First-principles data

compound & space group & system & functional & remark & result & measured \\
\hline
rhombohedral Ir1 Mo3 Ru1 W3 & R3 & neutral W vacancy (VW), cell size N$_{atoms}$ = 32 & HSE06 & - & density of states N(E) averaged over approximately E$_F$ ± 0.4 eV 0.747 states/eV per atom & - \\
α-Li$_7$VN$_4$ & - & neutral Li vacancy ($\mathrm{Vac_{Li}}$) (next to 4 Li, 4 N and 2 V), cell size N$_{atoms}$ = 48 & r²SCAN+D3(BJ)-ATM & doubtful: a missing or small moment may come from starting with too little spin, or none & theoretical largest energy gap near the Fermi level 2.720 eV; theoretical HOMO-LUMO gap 0.000 eV & - \\
hexagonal Mo3 O8 Zn2 & P6$_3$mc & W replacing Zn (WZn) (4-fold site), substituted fraction x = 1/4 & HSE06 & doubtful: a label or description may not fit the structure that was computed & theoretical HOMO-LUMO gap 0.000 eV & - \\
rhombohedral In1 La3 O1 & R$\bar{3}$m & - & r²SCAN & - & unit cell dimension a 7.191 Å; length of lattice vector c 8.809 Å & - \\
Ga & Cmcm & (110) surface, 10.5 Å film & SOGGA & - & density of states N(E) averaged over approximately E$_F$ ± 0.4 eV 0.406 states/eV per atom & - \\
Cl3 Cr1 & - & 2D form & HSE06 & - & largest single-site spin moment (m$_{max}$) 2.972 Bohr magnetons & - \\
triclinic As1 B5 Bi2 P2 & P1 & - & HLE16 & - & directionally averaged hole effective mass (harmonic mean) 0.340 mₑ & - \\
hexagonal Ca1 In2 Pd4 Sr1 & P$\bar{6}$m2 & neutral Sr vacancy (VSr), cell size N$_{atoms}$ = 32 & PBEsol & - & density of states N(E) averaged over approximately E$_F$ ± 0.4 eV 0.453 states/eV per atom & - \\
tetragonal Ca1 Li1 N1 & P4$_2$/mmc & neutral N vacancy (VN), cell size N$_{atoms}$ = 24 & PBEsol & doubtful: the moment doesn't fit the electron count, so bands are partly filled on this k-mesh & net spin magnetic moment per cell 0.778 Bohr magnetons; largest single-site spin moment (m$_{max}$) 0.021 Bohr magnetons & - \\
4H-SiC & - & Ti replacing Si (TiSi) (site 1 of 2), x_Ti = 6.25% & GFN1-xTB (tight binding) & - & theoretical largest energy gap near the Fermi level 1.053 eV; theoretical HOMO-LUMO gap 1.053 eV & undoped SiC (4H polytype, P63mc): band gap = 3.26 eV \\
orthorhombic Al1 La2 Si1 & Pmc2$_1$ & (010) surface plane, 12.1 Å thick film & HISS+SOC & - & density of states N(E) averaged over approximately E$_F$ ± 0.2 eV 0.823 states/eV per atom & - \\
ScHfIr2 & I4/mmm & - & PBEsol & - & C13 172.9 GPa; C33 288.5 GPa; C44 85.26 GPa; ν$_{VRH}$ 0.338; longitudinal acoustic velocity (polycrystalline average) 4.457 km s⁻¹; polycrystalline shear wave velocity 2.205 km s⁻¹ & - \\
monoclinic Nb2 Pd1 Se5 Te1 & Cm & - & PET-OMat-S (machine-learned potential) & doubtful: it includes the strain energy of another functional's geometry & E$_{form}$ -0.7 eV atom⁻¹ & - \\
InAlO3 & Pnma & (100) surface, 5.2 Å film & MACE-MPA-0+D3(BJ) (machine-learned potential) & - & surface energy σ 1.6 J m⁻² & - \\
HfPt4Se10 & P-3m1 & neutral Se vacancy (site 3 of 5), 45-atom cell & rVV10 & - & density of states N(E) averaged over approximately E$_F$ ± 0.4 eV 0.269 states/eV per atom & - \\
monoclinic Ca1 O5 Se2 & C2/c & (001) surface plane, 8.0 Å thick film & MACE-MPA-0 (machine-learned potential) & - & surface energy σ 0.2 J m⁻² & - \\